Compound & Space group & System & Functional & Remark & Result & measured \\
\hline
YHg$_2$ & P6/mmm & - & MS2 & - & DOS within ~0.2 eV of E$_F$ 0.602 states/eV per atom; Fermi velocity averaged over the Fermi surface 5.945 10⁵ m/s & - \\
MoCuZn & P4mm & - & MS1 & - & DOS within ~0.2 eV of E$_F$ 0.510 states/eV per atom & - \\
Zr$_2$PdAl$_3$ & R$\bar{3}$m & -1.5% [1$\bar{1}$00] uniaxial strain & PBEsol & - & DOS within ~0.2 eV of E$_F$ 0.998 states/eV per atom; E$_{strain}$ 2.508 meV/atom; applied uniaxial stress (σ > 0 for tension) -3.185 GPa & - \\
Lu$_2$C & P$\bar{3}$m1 & - & r2SCAN & - & DOS within ~0.2 eV of E$_F$ 0.612 states/eV per atom; Fermi velocity averaged over the Fermi surface 2.460 10⁵ m/s; polarization-averaged intraband plasma energy 2.455 eV; intraband plasma frequency ω$_p$ (E ∥ ab) 2.729 eV; free-carrier plasma energy in the c direction 1.785 eV; ρ × λ (directional average) 24.88 10⁻¹⁶ Ω m² & - \\
NbMoSeTe$_3$ & P3m1 & (0001) biaxial strain, ε = +1.5% & optB86b-vdW & - & DOS within ~0.2 eV of E$_F$ 0.616 states/eV per atom & - \\
L10 TaIr & - & - & rSCAN & - & DOS within ~0.2 eV of E$_F$ 0.703 states/eV per atom; Fermi velocity averaged over the Fermi surface 6.669 10⁵ m/s & - \\
TiWCoCu & Pmmm & +2% [001] uniaxial strain & PBEsol & - & DOS within ~0.2 eV of E$_F$ 0.877 states/eV per atom; Fermi velocity averaged over the Fermi surface 3.827 10⁵ m/s; E$_{strain}$ 2.323 meV/atom; applied uniaxial stress (σ > 0 for tension) 3.206 GPa & - \\
MgAgO$_2$ & Cmmm & - & SCAN & - & DOS within ~0.2 eV of E$_F$ 0.248 states/eV per atom & - \\
ScMoC$_2$ & P6$_3$/mmc & - & r2SCAN & - & DOS within ~0.2 eV of E$_F$ 0.626 states/eV per atom & - \\
Sc$_3$O & P6$_3$/mcm & - & MS-B86bl & doubtful: the average over energy may be far from the value at the Fermi level itself, and can even change the other way & DOS within ~0.2 eV of E$_F$ 0.928 states/eV per atom & - \\
Y$_2$HfP$_3$ & P$\bar{3}$m1 & - & rev-vdW-DF2 & - & DOS within ~0.2 eV of E$_F$ 0.255 states/eV per atom & - \\
PbAgO2 & P4/mmm & - & LDA & - & DOS within ~0.2 eV of E$_F$ 0.247 states/eV per atom; Fermi velocity averaged over the Fermi surface 6.386 10⁵ m/s & - \\
Mg$_3$RhCu$_2$ & P4/mmm & - & r2SCAN & - & DOS within ~0.2 eV of E$_F$ 0.314 states/eV per atom; polarization-averaged intraband plasma energy 6.471 eV; intraband plasma frequency ω$_p$ (E ∥ ab) 6.251 eV; free-carrier plasma energy in the c direction 6.888 eV; ρ × λ (directional average) 10.81 10⁻¹⁶ Ω m²; basal-plane resistivity scaling figure of merit (ρ$_{0λ}$) 11.32 10⁻¹⁶ Ω m² & - \\
Ti2HfMo2 & R-3m & - & MS0 & - & DOS within ~0.2 eV of E$_F$ 1.114 states/eV per atom & - \\
Hf2ZrTiN4 & P-6m2 & - & HSE06 & - & DOS within ~0.2 eV of E$_F$ 0.225 states/eV per atom & - \\
WSi$_2$ & Fddd & - & vdW-DF3-opt1 & - & DOS within ~0.2 eV of E$_F$ 0.333 states/eV per atom & - \\
MgScCu$_4$ & F$\bar{4}$3m & - & PBEsol & - & DOS within ~0.2 eV of E$_F$ 0.529 states/eV per atom; G$_{VRH}$ 58.00 GPa; VRH Young's modulus 149.1 GPa; single-crystal elastic constant C11 174.9 GPa; single-crystal elastic constant C12 86.43 GPa; single-crystal elastic constant C44 69.52 GPa & - \\
NiAu$_2$Zn & P4/mmm & - & AM05 & - & DOS within ~0.2 eV of E$_F$ 0.272 states/eV per atom; Fermi velocity averaged over the Fermi surface 5.223 10⁵ m/s & - \\
WCu$_4$ & I4/mmm & - & LDA & - & DOS within ~0.2 eV of E$_F$ 0.408 states/eV per atom & - \\
Cd3SnS2Se2 & Cmmm & - & vdW-DF-cx & - & DOS within ~0.2 eV of E$_F$ 0.148 states/eV per atom & - \\
WC-type NbN & P-6m2 & -1% biaxial strain in the (10-10) plane & LDA & - & DOS within ~0.2 eV of E$_F$ 0.133 states/eV per atom; polarization-averaged intraband plasma energy 1.845 eV; ρ × λ (directional average) 50.44 10⁻¹⁶ Ω m²; E$_{strain}$ 5.254 meV/atom; avg. in-plane stress (+ = tension) -7.827 GPa & NbN (Fm-3m): plasma energy = 7.17 eV (film, 295 K, Drude-Lorentz fit to published optical spectra) \\
Ca2MgY & P4mm & - & HSE06 & - & DOS within ~0.2 eV of E$_F$ 1.120 states/eV per atom; Fermi velocity averaged over the Fermi surface 2.642 10⁵ m/s & - \\
SrCu & R$\bar{3}$m & under uniaxial strain of -3% in the [0001] direction, other dimensions fixed & r2SCAN+SOC & - & DOS within ~0.2 eV of E$_F$ 0.537 states/eV per atom; Fermi velocity averaged over the Fermi surface 5.067 10⁵ m/s; E$_{strain}$ 3.462 meV/atom; applied uniaxial stress (σ > 0 for tension) -1.193 GPa & - \\
B5N4Sb & I-4m2 & - & SOGGA & - & DOS within ~0.2 eV of E$_F$ 0.119 states/eV per atom & - \\